Calculated properties

compound; space group; case; theory; remark; volume [Å³ per atom]; experiment
Ni3Sb2Sn2; C2/m; (001) biaxial strain, ε = -1%; DFT-r2SCAN; -; 17.9; -
tetragonal LLTO (LaLiO6Ti2); -; -; MACE-MPA-0 (machine-learned potential); -; 11.9; -
In4GaP2As3; Imm2; +3% biaxial strain in the (100) plane; MACE-MPA-0 (machine-learned potential); -; 28.3; -
CoRuSi4; R-3m; -; vdW-DF-cx; -; 13.9; -
YNbO4; P21/c; -1% biaxial strain in the (100) plane; PET-OMAD-S (machine-learned potential); -; 12.8; unstrained YNbO4 (C2/c): volume = 12.22 Å³/atom (diffraction)
NaLiSn4As4; P2/m; -; DFT-PBE; -; 25.6; -
C4Ge4PbSi7; P3m1; -; GFN1-xTB (tight binding); -; 17.4; -
FePS3; C2/m; (001) biaxial strain, ε = +2.4%; rev-vdW-DF2; not the ground state; 19.5; unstrained FePS3 (C2/m): volume = 19.57 Å³/atom (diffraction)